{"compound": "cubic zirconia", "system": "under 8 GPa pressure", "method": "PET-OMAD-S (machine-learned potential)", "lowest zone-center optical phonon frequency (negative if imaginary) [cm⁻¹]": 272.5}
{"compound": "Ir2NiPtSi4", "space_group": "Pm, No. 6", "system": "ε_biax = -3% in the (100) plane", "method": "rSCAN", "DOS near E_F (about ±0.2 eV) [states/eV per atom]": 0.251}
{"compound": "PtRu3", "space_group": "Imm2, No. 44", "method": "PBEsol+SOC", "remark": "doubtful: it includes the strain energy of another functional's geometry", "formation energy from the elements [eV per atom]": 0.06}
{"compound": "Nb2ReTi", "space_group": "P2/m, No. 10", "system": "ε_biax = +2.4% in the (001) plane", "method": "PW91", "DOS near E_F (about ±0.2 eV) [states/eV per atom]": 1.034, "strain energy [meV per atom]": 16.25, "mean biaxial stress (tension positive) [GPa]": 6.513}
{"compound": "Ba2BiTaO6", "space_group": "Pmm2", "method": "r2SCAN meta-GGA", "lowest zone-center optical phonon frequency (negative if imaginary) [cm⁻¹]": -39.43}
{"compound": "Mg2CdWTe6", "space_group": "I4/m", "method": "DFT-LDA", "remark": "doubtful: it includes the strain energy of another functional's geometry", "formation energy from the elements [eV per atom]": 0.07}
{"compound": "O9Pb3Ti2Zr", "space_group": "Pm, No. 6", "system": "ε_biax = -0.8% in the (010) plane", "method": "PBE+U", "remark": "doubtful", "direction-averaged hole mass m_h (harmonic mean) [m₀]": 0.577}
{"compound": "hafnium nitride", "space_group": "P63/mmc, No. 194", "system": "starting prototype: NiAs", "method": "DFT (PBEsol)", "DOS near E_F (about ±0.2 eV) [states/eV per atom]": 0.364, "Fermi velocity averaged over the Fermi surface [10⁵ m/s]": 5.557, "relative total energy (P63/mmc phase taken as zero) [meV per atom]": 346.6}
{"compound": "HfN3TiV", "space_group": "P3m1, No. 156", "method": "DFT (PBEsol)", "formation energy from the elements [eV per atom]": -1.67}
{"compound": "ordered Si0.5Ge0.25Sn0.25", "space_group": "P3m1, No. 156", "system": "ε_biax = +1.6% in the (11-20) plane", "method": "SevenNet-l3i5 (machine-learned potential)", "V/N [Å3/atom]": 25.0}
{"compound": "Al2CS", "space_group": "P3m1, No. 156", "system": "ε_biax = -2.4% in the (11-20) plane", "method": "PBEsol+D3", "average electron effective mass [m₀]": 0.36}
{"compound": "ordered HgSe0.25Te0.75", "space_group": "R3m, No. 160", "system": "ε_biax = -1.5% in the (0001) plane", "method": "DFT (PBEsol)", "V/N [Å3/atom]": 32.6}
{"compound": "ordered TaAs0.5P0.5", "space_group": "P-6m2, No. 187", "system": "ordered P-6m2 structure with 62% unlike-atom pairs", "method": "DFT (PBEsol)", "remark": "doubtful: it includes the strain energy of another functional's geometry", "formation energy from the elements [eV per atom]": -0.77}
{"compound": "In2ClI", "space_group": "Amm2", "method": "rVV10", "average electron effective mass [m₀]": 0.25}
{"compound": "magnesium titanate", "space_group": "R3m, No. 160", "method": "DFT (PBEsol)", "direction-averaged hole mass m_h (harmonic mean) [m₀]": 1.458}
{"compound": "RbO", "space_group": "Fm-3m", "method": "WC", "calculated energy band gap [eV]": 0.00}
{"compound": "C2MoV", "space_group": "P4/mmm, No. 123", "method": "PET-OMAD-S (machine-learned potential)", "V/N [Å3/atom]": 9.5}
{"compound": "Mn2SeTe", "space_group": "P-6m2", "system": "+1% biaxial strain in the (11-20) plane", "method": "DFT-LDA", "remark": "doubtful", "DOS near E_F (about ±0.2 eV) [states/eV per atom]": 0.137}
{"compound": "Hf3ZrSe8", "space_group": "C2/m", "system": "-1% biaxial strain in the (100) plane", "method": "r²SCAN+rVV10", "calculated minimum direct band gap [eV]": 0.768}
{"compound": "N2NbTi", "space_group": "P4/mmm, No. 123", "system": "-0.5% strain applied along the [001] axis", "method": "DFT (PBEsol)", "V/N [Å3/atom]": 9.9}
{"compound": "BN", "space_group": "P-6m2", "method": "GW (G0W0 from PBEsol)", "calculated minimum direct band gap [eV]": 6.129, "expt.": "BN (hexagonal (layered), P63/mmc): smallest direct gap = 6.42 eV (film, 300 K, photocurrent excitation spectroscopy)"}
{"compound": "CuFOPb", "space_group": "P4/nmm, No. 129", "method": "revPBE", "formation energy from the elements [eV per atom]": -1.07}
{"compound": "Lu3S4Zr", "space_group": "Pm-3m, No. 221", "method": "r²SCAN+rVV10", "remark": "doubtful", "DOS near E_F (about ±0.2 eV) [states/eV per atom]": 0.551}
{"compound": "Al2BiO6Sc", "space_group": "R3, No. 146", "system": "+1.6% strain applied along the [1-100] axis", "method": "DFT (PBE)", "average transverse strain [%]": -0.444}
{"compound": "ScSi4Sn3", "space_group": "Pm-3m, No. 221", "method": "DFT (PBE)", "lattice parameter a [Å]": 5.630, "crystal density [g/cm^3]": 4.777, "average nearest-neighbor distance [Å]": 2.815, "shortest Sc–X distance (X in the first shell) [Å]": 2.815, "longest center-to-vertex distance in the Sc coordination polyhedron [Å]": 2.815}
{"compound": "ordered Ga0.25Al0.75N", "space_group": "Pm, No. 6", "system": "ε_biax = -1% in the (010) plane", "method": "HSE06@PBE", "calculated energy band gap [eV]": 4.98, "expt.": "Ga0.25Al0.75N (alloy, wurtzite, P63mc): band gap = 5.25 eV (film, 300 K, deep-UV photoluminescence)"}
{"compound": "Mn3Sn2V3", "space_group": "Pm, No. 6", "method": "revPBE", "remark": "doubtful: it includes the strain energy of another functional's geometry", "formation energy from the elements [eV per atom]": 0.05}
{"compound": "Cd5SeTe4", "space_group": "R3m", "method": "DFT-LDA", "calculated minimum direct band gap [eV]": 0.357, "expt.": "Cd5SeTe4 (alloy, F-43m): band gap = 1.43 eV (photoluminescence)"}
{"compound": "cubic perovskite strontium titanate", "system": "ε_biax = -0.75% in the (111) plane", "method": "GW (G0W0 from PBE)", "calculated minimum direct band gap [eV]": 3.653, "expt.": "unstrained SrTiO3 (cubic perovskite, Pm-3m): smallest direct gap = 3.77 eV (single crystal, 300 K, spectroscopic ellipsometry)"}
{"compound": "ordered Sn0.25Si0.75", "space_group": "Cmcm, No. 63", "method": "GFN1-xTB (tight binding)", "Debye temperature from elastic constants [K]": 343.4}
{"compound": "SSeSn", "space_group": "P1, No. 1", "method": "PBE+D3(BJ)", "V/N [Å3/atom]": 24.1}
{"compound": "L12 MnNi3", "space_group": "Pm-3m, No. 221", "method": "PET-OMat-S (machine-learned potential)", "V/N [Å3/atom]": 11.2, "expt.": "volume = 11.60 Å³/atom (diffraction)"}